Simulation summary

crystal, space group, case, experimental value, method, remark, result
scheelite-type ScVO4, I41/a, "Ga substituting for V, 1 in 8", -, DFT (r2SCAN), -, net spin magnetization integrated over the cell 2 μB; highest spin moment of any atom 0.308 μB
Fe3Sn, Pm-3m, -, "Fe3Sn (P63/mmc): net moment 1.7 μB/atom (at 2 K, by SQUID magnetometry, on a single crystal)", PBEsol+SOC, -, magnetic moment per atom 1.6 Bohr magnetons per atom
perovskite RbUO3, -, -, "ordered moment 0.2 μB (for U, low-temperature neutron powder diffraction)", hybrid DFT (HSE06), -, theoretical occupied-unoccupied gap 3.401 eV; highest spin moment of any atom 0.879 μB
MoIr6Rh, "P-6m2, no. 187", "neutral vacancy on the iridium sublattice (V(Ir)) (site 2 of 2), 24-atom cell, chemical potentials of the pure elements", -, r2SCAN+D3(BJ)-ATM, -, defect formation enthalpy ΔHf 1.9 eV
Ga2SeS, "R3m, no. 160", "2D slab, 2-layer stack", -, r2SCAN+D3(BJ), -, cleaving energy 0.3 J/m2
Y3Ag2Si4, "C2/m, no. 12", "neutral vacancy on the yttrium sublattice (V(Y)) (site 1 of 2), 27-atom cell, chemical potentials of the pure elements", -, hybrid DFT (HSE06), doubtful: it includes the strain energy of another functional's geometry, defect formation enthalpy ΔHf 3.9 eV
RhPt2Al3(110) surface, "P4/mmm, no. 123", 8.2 Å thick layer, -, hybrid DFT (HSE06), doubtful: it includes the strain energy of another functional's geometry, surface energy 1.5 J/m2
AgZn2AlO4, "I-42m, no. 121", "aluminum-site lead (Pb(Al)), 1 in every 4 substituted", -, r2SCAN+rVV10, -, energy of substitution 6.7 eV